GFN1-xTB (tight binding) gives PbGe7 [P3m1] a volume of 26 Å³ per atom.

PBE+U gives Cr2AgLiO4 [P63/mmc] a volume of 12 Å³ per atom.

DFT (PBEsol) predicts that AuRbSe [Cmcm] (under biaxial strain of +2.4% in the (100) plane) has a volume of 34 Å³ per atom. In the lab, unstrained AuRbSe (Cmcm) shows a volume of 31.76 Å³/atom (diffraction).

DFT (PBEsol) predicts that FePtNi6 [P4/mmm] has a volume of 11 Å³ per atom.

PET-MAD-S 1.6+D3(BJ) (machine-learned potential) gives ordered Sc0.5In0.5N [P4/mmm] a volume of 12 Å³ per atom.

PBE+D3(BJ) gives ordered In0.25Ga0.75Te [P3m1] (uniaxially strained by -2% along [1-100]) a volume of 31 Å³ per atom.

r2SCAN meta-GGA gives InLa2 [P63/mmc] (under biaxial strain of +3% in the (0001) plane) a volume of 34 Å³ per atom.

DFT (PBE) gives 8H-silicon carbide (under biaxial strain of -1.5% in the (0001) plane) a volume of 10 Å³ per atom. When unstrained SiC (8-layer polytype, P63mc) is measured, the volume is 10.34 Å³/atom (diffraction).

SCAN predicts that wurtzite tin carbide [P63mc] has a volume of 16 Å³ per atom.

rev-vdW-DF2 gives Ge2BiSbTe5 [R3m] (3 GPa) a volume of 29 Å³ per atom.

PET-OMat-S (machine-learned potential) gives In6Se7 [P21/m] (-0.8% uniaxial strain along [010]) a volume of 27 Å³ per atom. In experiments on unstrained In6Se7 (P21), the volume is 25.55 Å³/atom (diffraction).

DFT (PBE) predicts that ordered Sc0.6In0.4N [I4/mmm] (uniaxially strained by +2.25% along [001]) has a volume of 12 Å³ per atom.

DFT (PBE) gives willemite-II silicon nitride (under biaxial strain of -0.5% in the (111) plane) a volume of 10 Å³ per atom. Measurements on unstrained Si3N4 (P63/m) find a volume of 10.42 Å³/atom (diffraction).

DFT (PBEsol) predicts that CuIr2 [P4/mmm] has a volume of 15 Å³ per atom.

optB88-vdW predicts that Ir3Ti3Ge2Si [P3] has a volume of 16 Å³ per atom.

PBE+D4 gives CaLiO2 [P4/mmm] a volume of 12 Å³ per atom.

r2SCAN meta-GGA gives InZr2C MAX phase (uniaxially strained by -2% along [0001]) a volume of 18 Å³ per atom.

PET-OMat-S (machine-learned potential) gives Mn2Ag2AsSb [P4mm] a volume of 19 Å³ per atom.

spline MEAM (force field) predicts that fcc titanium (uniaxially strained by -0.8% along [110]) has a volume of 18 Å³ per atom. Experimentally, unstrained Ti (P63/mmc) has a volume of 17.66 Å³/atom (diffraction).

DFT (PBEsol) predicts that Cu2AuCl3 [Cmc21] has a volume of 20 Å³ per atom.

r2SCAN meta-GGA predicts that SnGeSi2O8 [Immm] has a volume of 9 Å³ per atom.

PET-MAD-S 1.6 (machine-learned potential) predicts that InB2Sb3 [Imm2] has a volume of 22 Å³ per atom.

DFT (PBEsol) gives Sn2Sc2Ca [P4mm] a volume of 34 Å³ per atom.

WC gives Cd2Rh [P4/mmm] (under biaxial strain of +1.6% in the (001) plane) a volume of 21 Å³ per atom.